PBE+U predicts that PbNiAsO₄ (P1̄) has an a-axis lattice constant of 4.907 angstrom, a unit-cell edge length b of 5.921 angstrom and a lattice constant c of 8.954 angstrom.

DFT-PBEsol predicts that AuAgHg₂ (Pmm2) (-1.5% equibiaxial strain in (001)) has an a-axis lattice constant of 3.012 angstrom, a unit-cell edge length b of 4.671 angstrom, a lattice constant c of 5.303 angstrom, a theoretical density of 15.72 g/cm3, a ⟨dNN⟩ of 2.907 angstrom and a distance from silver to the closest atom in its first coordination shell of 2.903 angstrom.

DFT-PBEsol gives Pb₃ZrTi₂O₉ (P4mm) an a-axis lattice constant of 3.947 angstrom, a lattice constant c of 12.65 angstrom, a theoretical density of 8.026 g/cm3 and a ⟨dNN⟩ of 2.039 angstrom.

PBE+D3(BJ) gives CuP₂SbSe₆ (P3̄1c) (+0.8% equibiaxial strain in (112̄0)) an a-axis lattice constant of 6.500 angstrom, a lattice constant c of 12.99 angstrom, a theoretical density of 5.073 g/cm3, a ⟨dNN⟩ of 2.326 angstrom, a distance from selenium to the closest atom in its first coordination shell of 2.215 angstrom and a longest Se–neighbour distance in the first coordination sphere of 2.217 angstrom.

PBE+D3(BJ) predicts that SrPbAsI (Pmm2) has an a-axis lattice constant of 4.343 angstrom, a unit-cell edge length b of 5.021 angstrom, a lattice constant c of 8.313 angstrom, a theoretical density of 4.550 g/cm3 and a ⟨dNN⟩ of 2.942 angstrom.

DFT-PBEsol gives InAl₂PAs₂ (Cm) an a-axis lattice constant of 13.45 angstrom, a unit-cell edge length b of 4.052 angstrom, a lattice constant c of 5.739 angstrom, a theoretical density of 4.100 g/cm3, a ⟨dNN⟩ of 2.434 angstrom and a lattice angle β of the conventional cell of 115.1 °.

DFT-PBEsol gives BaPbTi2O6 (Pmm2) (+2% uniaxial strain along [001]) an a-axis lattice constant of 3.912 angstrom, a unit-cell edge length b of 7.812 angstrom, a lattice constant c of 4.185 angstrom, a theoretical density of 6.962 g/cm3, a ⟨dNN⟩ of 2.030 angstrom and a distance from lead to the closest atom in its first coordination shell of 2.497 angstrom.

DFT-PBEsol gives Hf₂ZrTiO₈ (Pm) (-1.6% equibiaxial strain in (001)) an a-axis lattice constant of 5.239 angstrom, a unit-cell edge length b of 3.339 angstrom, a lattice constant c of 7.659 angstrom, a theoretical density of 7.971 g/cm3, a ⟨dNN⟩ of 2.019 angstrom and a distance from oxygen to the closest atom in its first coordination shell of 1.946 angstrom.

DFT-PBE predicts that Co₄AgCu₃ (I4/mmm) has an a-axis lattice constant of 3.552 angstrom, a lattice constant c of 15.48 angstrom, a theoretical density of 9.086 g/cm3, a ⟨dNN⟩ of 2.512 angstrom, a distance from copper to the closest atom in its first coordination shell of 2.512 angstrom and a longest Cu–neighbour distance in the first coordination sphere of 2.693 angstrom.

DFT-PBEsol gives ZrSiC2 (P63mc) (-1.2% biaxial strain in the (0001) plane) an a-axis lattice constant of 3.246 angstrom, a lattice constant c of 11.29 angstrom, a theoretical density of 4.620 g/cm3, a ⟨dNN⟩ of 1.965 angstrom, a distance from silicon to the closest atom in its first coordination shell of 1.903 angstrom and a longest Si–neighbour distance in the first coordination sphere of 1.956 angstrom.

DFT-PBEsol gives TiCoGe (P6̄2m) (+0.8% equibiaxial strain in (0001)) an a-axis lattice constant of 6.136 angstrom, a lattice constant c of 3.685 angstrom, a theoretical density of 7.438 g/cm3, a ⟨dNN⟩ of 2.444 angstrom, a distance from titanium to the closest atom in its first coordination shell of 2.592 angstrom and a longest Ti–neighbour distance in the first coordination sphere of 3.158 angstrom. As measured, unstrained TiCoGe (Fe2P type, P-62m) has a = 6.222, c = 3.728 Å.

DFT-PBE gives SnSi₅C₆ (P3m1) (-2% uniaxial deformation along [0001]) an a-axis lattice constant of 3.184 angstrom, a lattice constant c of 15.36 angstrom, a theoretical density of 4.077 g/cm3, a ⟨dNN⟩ of 1.887 angstrom, a distance from tin to the closest atom in its first coordination shell of 2.048 angstrom and a longest Sn–neighbour distance in the first coordination sphere of 2.176 angstrom.

rev-vdW-DF2 predicts that PdTe₂ (P3̄m1) has an a-axis lattice constant of 4.068 angstrom, a lattice constant c of 5.180 angstrom, a theoretical density of 8.089 g/cm3 and a ⟨dNN⟩ of 2.725 angstrom. Experiment gives PdTe2 (P-3m1) a = 4.037, c = 5.126 Å (Cd(OH)2 type, 293 K, X-ray powder diffraction) and a density of 8.33 g/cm³ (Cd(OH)2 (C6) type, single crystal, pycnometry).

DFT-PBE predicts that Tm₃FeCo₂Si₆ (Immm) has an a-axis lattice constant of 5.245 angstrom, a unit-cell edge length b of 7.923 angstrom and a lattice constant c of 17.75 angstrom.

DFT-PBEsol gives CuInW₂O₈ (C2/c) (+1% equibiaxial strain in (001)) an a-axis lattice constant of 9.640 angstrom, a unit-cell edge length b of 11.75 angstrom, a lattice constant c of 4.940 angstrom, a theoretical density of 8.002 g/cm3, a ⟨dNN⟩ of 1.899 angstrom and a longest Cu–neighbour distance in the first coordination sphere of 2.400 angstrom. Experimentally, CuInW2O8 (C2/c) has a = 9.658, b = 11.65, c = 4.986 Å (X-ray diffraction, on the paper's own axes).

DFT-PBEsol predicts that MoSi2-type Au₂Al (I4/mmm) (-2% uniaxial deformation along [001]) has an a-axis lattice constant of 3.355 angstrom, a lattice constant c of 8.589 angstrom, a theoretical density of 14.46 g/cm3, a ⟨dNN⟩ of 2.726 angstrom, a distance from aluminum to the closest atom in its first coordination shell of 2.735 angstrom and a longest Al–neighbour distance in the first coordination sphere of 3.355 angstrom.

DFT-PBEsol gives Na₃N (P6/mmm) an a-axis lattice constant of 4.429 angstrom, a lattice constant c of 4.718 angstrom, a theoretical density of 1.719 g/cm3, a ⟨dNN⟩ of 2.458 angstrom, a distance from nitrogen to the closest atom in its first coordination shell of 2.359 angstrom and a longest N–neighbour distance in the first coordination sphere of 2.557 angstrom.

rev-vdW-DF2 gives WNbSe₃Te (P3m1) (+3% equibiaxial strain in (0001)) an a-axis lattice constant of 3.539 angstrom, a lattice constant c of 12.94 angstrom, a theoretical density of 7.588 g/cm3, a ⟨dNN⟩ of 2.632 angstrom, a distance from tungsten to the closest atom in its first coordination shell of 2.580 angstrom and a longest W–neighbour distance in the first coordination sphere of 2.751 angstrom.

PBE+D3(BJ) gives Cu₂AsCl (P6̄m2) (under 6 GPa) an a-axis lattice constant of 4.005 angstrom, a lattice constant c of 15.18 angstrom, a theoretical density of 5.610 g/cm3, a ⟨dNN⟩ of 2.272 angstrom, a distance from copper to the closest atom in its first coordination shell of 2.312 angstrom and a longest Cu–neighbour distance in the first coordination sphere of 2.514 angstrom.

DFT-PBE predicts that CuGaPCl (I2₁2₁2₁) (-1% equibiaxial strain in (001)) has an a-axis lattice constant of 5.593 angstrom, a unit-cell edge length b of 5.731 angstrom, a lattice constant c of 10.79 angstrom, a theoretical density of 3.833 g/cm3, a ⟨dNN⟩ of 2.318 angstrom and a distance from phosphorus to the closest atom in its first coordination shell of 2.213 angstrom.

DFT-PBE gives KNaCl2 (P-3m1) (-0.75% biaxial strain in the (0001) plane) an a-axis lattice constant of 4.132 angstrom, a lattice constant c of 7.350 angstrom, a theoretical density of 2.032 g/cm3, a ⟨dNN⟩ of 2.956 angstrom, a distance from potassium to the closest atom in its first coordination shell of 3.133 angstrom and a longest K–neighbour distance in the first coordination sphere of 3.133 angstrom. In the lab, unstrained Na0.5K0.5Cl (alloy, Fm-3m) shows a density of 2.0538 g/cm³ (X-ray density from lattice constant).

PBE+D3(BJ) gives Mo₄S₃Se₃Te₂ (Pm) an a-axis lattice constant of 5.681 angstrom, a unit-cell edge length b of 3.281 angstrom, a lattice constant c of 12.71 angstrom, a theoretical density of 6.817 g/cm3, a ⟨dNN⟩ of 2.489 angstrom and a lattice angle β of the conventional cell of 90.01 °.

DFT-PBEsol predicts that NbP (I4₁md) (+2% uniaxial deformation along [001]) has an a-axis lattice constant of 3.302 angstrom, a lattice constant c of 11.51 angstrom, a theoretical density of 6.556 g/cm3, a ⟨dNN⟩ of 2.525 angstrom, a distance from niobium to the closest atom in its first coordination shell of 2.525 angstrom and a longest Nb–neighbour distance in the first coordination sphere of 2.529 angstrom. Measurements on unstrained NbP (NbP type, room-temperature phase, I41md) find a = 3.325, c = 11.38 Å. Measurements on unstrained NbP (tetragonal, I41md) find a density of 6.5 g/cm³ (298 K).

DFT-PBE predicts that Si3C2Ge (P3m1) has an a-axis lattice constant of 3.225 angstrom, a lattice constant c of 8.772 angstrom, a theoretical density of 3.803 g/cm3 and a ⟨dNN⟩ of 1.983 angstrom.